First-principles data

Crystal  Symmetry  Theory  Atomic volume [A^3/atom]  experimental value
La$_{2}$Co$_{2}$Sn  C2/c, #15  r2SCAN meta-GGA  23.0  -
InGaF4  Cmcm  r2SCAN meta-GGA  15.8  -
BaGeTeO6  P-6c2  r2SCAN meta-GGA  14.7  -
PbMoO3(SeO3)  P-1  r2SCAN meta-GGA  14.8  volume 14.53 Å³/atom (200 K, diffraction)
Ti$_{6}$FeGa$_{2}$  P$\bar{6}$2m, #189  r2SCAN meta-GGA  15.8  -
Na$_{3}$Tl$_{3}$MnI$_{8}$  R$\bar{3}$m, #166  r2SCAN+U+rVV10  38.5  -
Cs$_{2}$Ni$_{3}$PuF$_{12}$  C2/m, #12  r2SCAN+U  16.5  -
YMg$_{30}$MnO$_{32}$  P4/mmm, #123  r2SCAN+U  9.6  -